Calculated properties

| formula | space group | system | functional | remark | result | lab value |
|---|---|---|---|---|---|---|
| BeCdGe2As4 | I-4 | Al substituting for Cd, 1 in 5 | HSE | - | calculated width of the largest electronic gap close to EF 0.985 eV; calculated HOMO-LUMO gap 0.000 eV | - |
| tetragonal FrInO2 | I-42d | - | HSE | - | calculated width of the largest electronic gap close to EF 3.096 eV; calculated HOMO-LUMO gap 3.096 eV | - |
| monoclinic Al4TiO8 | C2/m | lead substitutional on aluminum (Pb(Al)) (4-fold site), 1 out of 12 | GW (G0W0 from r2SCAN) | doubtful | calculated width of the largest electronic gap close to EF 1.888 eV | - |
| Li2CdSiS4 | I-4 | V substituting for Si, 1 in 4 | HSE | doubtful | calculated width of the largest electronic gap close to EF 1.920 eV | undoped Li2CdSiS4 (Pmn21): band gap = 3.76 eV |
| cubic NaLaRuH6 | F-43m | neutral hydrogen interstitial (H(i)), 72-site supercell | HSE | - | calculated width of the largest electronic gap close to EF 3.416 eV; calculated HOMO-LUMO gap 0.000 eV | - |
| tetragonal AgCu2PSe4 | I-42m | cobalt substitutional on copper (Co(Cu)), 1 out of 8 | r²SCAN | - | calculated width of the largest electronic gap close to EF 0.480 eV; calculated HOMO-LUMO gap 0.000 eV | - |
| trigonal In5GaP2As4 | P3m1 | neutral antisite gallium on the indium sublattice (Ga(In)) (site 2 of 5), 36-site supercell | HSE12s | - | calculated width of the largest electronic gap close to EF 0.469 eV; calculated HOMO-LUMO gap 0.469 eV | - |
| monoclinic H4CoO2Br2 | C2/m | iodine substitutional on bromine (I(Br)), 1 out of 6 | HSE | doubtful | calculated width of the largest electronic gap close to EF 3.736 eV | - |
| beta′-MoO3 | - | - | HSE | doubtful | calculated width of the largest electronic gap close to EF 2.656 eV; calculated HOMO-LUMO gap 2.656 eV | MoO3 (Pnma): band gap = 3.1 eV (n-type) |
| monoclinic AgNCO | P2_1/m | germanium substitutional on nitrogen (Ge(N)), 1 out of 8 | r2SCAN+D3(BJ) | - | calculated width of the largest electronic gap close to EF 1.524 eV; calculated HOMO-LUMO gap 0.671 eV | - |
| Ba2SiS4 | P21/m | - | r²SCAN | - | calculated width of the largest electronic gap close to EF 3.574 eV; calculated HOMO-LUMO gap 3.574 eV | - |
| CdC2O4 | P21/c | Si substituting for C, 8.33% Si | TPSSh | - | calculated width of the largest electronic gap close to EF 3.645 eV; calculated HOMO-LUMO gap 3.645 eV | - |